Calculated properties

SevenNet-l3i5 (machine-learned potential) run on orthorhombic barium chloride (Pnma), neutral Ba vacancy defect, Cl-rich case, periodic cell with 24 atoms finished: formation energy = 0.72 eV
PET-OMat-S (machine-learned potential) run on tetragonal Al4PdZn (I422), (100) slab, film thickness 6.2 Å finished: surface energy γ = 0.92 J m-2
PBEsol run on CdNi3O4, isolated sheet finished: magnetization M = 0.39 Bohr magnetons per atom
SevenNet-0+D3(BJ) (machine-learned potential) run on monoclinic Al3B2GaP6 (Pm) finished: bulk elastic modulus = 100 GPa
PBEsol run on monoclinic BiGeSbTe4 (C2/m) finished: DOS within ~0.4 eV of EF = 0.440 states/eV per atom
TPSS run on tetragonal ThY (P4/mmm) finished: volume = 31.8 Å3/atom
PET-MAD-S 1.6 (machine-learned potential) run on tetragonal GaZr2 (I4/mcm), (100) slab, film thickness 6.6 Å finished: surface energy γ = 2.18 J m-2
PBE run on zinc-blende InP (F-43m), Cd substituting for In, 1 in 16 finished: lattice parameter along the a axis = 5.955 Å, mean dopant–neighbour distance over the 4 closest atoms = 2.577 Å, relative variation of the volume per atom = -0.186 %
PBEsol run on Al2PAs (R3m) finished: ΔHf = -0.50 eV/atom
PBEsol run on hexagonal chromium disilicide, (0001) slab, film thickness 8.4 Å finished: surface energy γ = 2.15 J m-2
PBE+D3(BJ) run on trigonal SSeTa (P3m1), As replacing Se (site 4 of 4), 25% As doping finished: lattice parameter along the a axis = 3.321 Å, unit-cell parameter c = 24.96 Å, mean dopant–neighbour distance over the 3 closest atoms = 2.779 Å, relative variation of the volume per atom = -1.249 %
PBE+D3 run on chalcopyrite copper gallium diselenide, (110) slab, film thickness 4.0 Å finished: surface energy γ = 0.51 J m-2
r²SCAN run on monoclinic Hf2S6Zr (C2/m), isolated sheet, 1L finished: valence band maximum below the vacuum level = 6.68 eV
PBEsol run on tetragonal BrCl5Rb2Tl2 (I4mm) finished: D_calc = 3.998 g/cm^3, mean nearest-neighbour distance = 2.809 Å, lattice parameter along the a axis = 7.805 Å, unit-cell parameter c = 11.41 Å, mean Rb–neighbor distance (12 nearest neighbors) = 3.959 Å
PBEsol run on monoclinic Bi4Br3IO4 (Pm) finished: conduction-band effective mass = 0.56 m_0
LDA run on HfNbS4 (P-3m1), neutral Hf vacancy, 24-atom cell, from the pure elements (remark: doubtful: it includes the strain energy of another functional's geometry) finished: formation energy = 8.87 eV
LDA run on Al2Cl5F, isolated sheet (remark: doubtful) finished: conduction band minimum below the vacuum level = 2.39 eV
LDA run on rhombohedral scandium(III) telluride (R-3m), isolated sheet, 1L finished: calculated bandgap energy = 0.35 eV
PBEsol run on Na2MnCl4 (Pbam) finished: lattice parameter along the a axis = 6.885 Å, cell length b = 11.75 Å, unit-cell parameter c = 3.806 Å, D_calc = 2.617 g/cm^3, mean nearest-neighbour distance = 2.577 Å, minimum distance between any two atoms = 2.454 Å; vs experiment: a = 6.93, b = 11.86, c = 3.86 Å (diffraction, on the paper's own axes), density = 2.54 g/cm³ (Sr2PbO4 type, single crystal, X-ray density)
PBE run on trigonal C4NbSi2Ta (P3m1), neutral C vacancy defect (next to 3 Si and 1 Ta), 32 atoms per supercell, pure elements as reference (remark: doubtful: it includes the strain energy of another functional's geometry) finished: formation energy = 1.79 eV
PBE run on hexagonal MoN2Ti (P-6m2), (11-20) slab, film thickness 4.3 Å finished: surface energy γ = 2.62 J m-2
r²SCAN run on rhombohedral Al4P3Sb (R3m), (11-20) slab, film thickness 8.0 Å (remark: doubtful: it includes the strain energy of another functional's geometry) finished: surface energy γ = 0.78 J m-2
RPBE run on cubic Co2MnTi (Fm-3m) finished: average vF = 3.187 10⁵ m/s, maximum site-projected spin moment = 2.976 Bohr magnetons
PBE+D3(BJ) run on monoclinic BiSbSeTe2 (Pm) finished: ΔHf = -0.22 eV/atom
SevenNet-l3i5 (machine-learned potential) run on cubic BaHfO6SrTi (F-43m) finished: ΔHf = -3.23 eV/atom
PBEsol run on rhombohedral CSnTeZn (R3m), (11-20) slab, film thickness 3.8 Å finished: surface energy γ = 0.31 J m-2
PBEsol run on GeMnPd, slab cut parallel to the (10-10) plane, ~10 Å thick, outermost Pd replaced by Hf finished: work function Φ = 3.77 eV
AM05 run on trigonal Ba3O9Sn2Zr (P-3m1), neutral Ba vacancy defect (site 2 of 2), 45 atoms per supercell, pure elements as reference (remark: doubtful: it includes the strain energy of another functional's geometry) finished: formation energy = 9.12 eV
PBEsol run on trigonal CHf2N3Zr2 (P-3m1), neutral Zr vacancy defect, calculated in a cell of 32 atoms finished: average displacement of first-nearest-neighbor atoms away from the defect site = 0.105 Å, greatest distance moved by any host atom = 0.109 Å
PBE run on trigonal AlGa2In3N6 (P3m1), neutral N vacancy defect (site 2 of 6), calculated in a cell of 36 atoms (remark: doubtful) finished: total magnetic moment per cell = 0.110 Bohr magnetons, maximum site-projected spin moment = 0.006 Bohr magnetons
PBE run on rhombohedral GaHg2Pb2Pt (R-3m), Ag replacing Pt, 1 out of 4 finished: substitution energy E_sub = 0.71 eV
PBEsol run on osmium diselenide, slab cut parallel to the (001) plane, film thickness ~9 Å finished: lattice parameter along the a axis = 5.931 Å, cell length b = 5.931 Å, mean nearest-neighbour distance = 2.392 Å, geometric thickness (center to center of the outermost atoms) = 7.369 Å